DFT results

crystal	symmetry	case	functional	remark	result	experimental value
Ga₃PAs₂	P3m1	-	LDA	-	volume per atom 21.5 Å³ per atom	-
GaAlNAs	P3m1	-1% biaxial strain in the (0001) plane	PBEsol	-	min. optical phonon freq. at Γ (imag. as negative) 83.45 cm⁻¹	-
HfZrTi₂Se₈	C222	biaxially strained by -0.75% in the (010) plane	r²SCAN	-	volume per atom 24.8 Å³ per atom	-
Zn₃S₂Se	P3m1	biaxially strained by +2% in the (0001) plane	PBEsol	-	a-axis length 3.925 Å; lattice constant c 18.67 Å; ρ_calc 4.522 g/cm³; average nearest-neighbour interatomic distance 2.354 Å; min. S–1NN distance 2.319 Å; d_max from S to its first coordination shell 2.373 Å	-
In₄Al₄P₄Sb₃As	R3m	biaxially strained by +0.5% in the (0001) plane	r²SCAN	-	strain energy 0.582 meV per atom; mean biaxial stress (tension positive) 0.689 GPa	-
NiAgCu	I4mm	at 3 GPa	PET-OMAD-S (machine-learned potential)	-	volume per atom 12.5 Å³ per atom	-
nickel orthotellurate	R3	-	SCAN	-	maximum local spin moment 1.680 μB	ordered moment 2.03 μB (for Ni, neutron powder diffraction)
KBiHf₂O₆	Pmm2	-1.5% [010] uniaxial strain	r²SCAN	-	strain energy 2.406 meV per atom; stress along the uniaxial loading direction (positive for tension) -3.554 GPa	-
nickel phosphorus triselenide	R3	-	r²SCAN+rVV10	-	electron effective mass 1.29 mₑ	-
GeBi₂S₄	R-3m	-	LDA	doubtful: it relaxed to a cell whose proportions differ from the given one's by over 8%	enthalpy of formation -0.14 eV/atom	-
BaPbHfZrO₆	I-4	-	HSE06	-	calculated minimum direct band gap 4.698 eV	-
Ag3In	Cmmm	-	PBEsol	doubtful	mean carrier speed at the Fermi energy 11.67 10⁵ m/s	-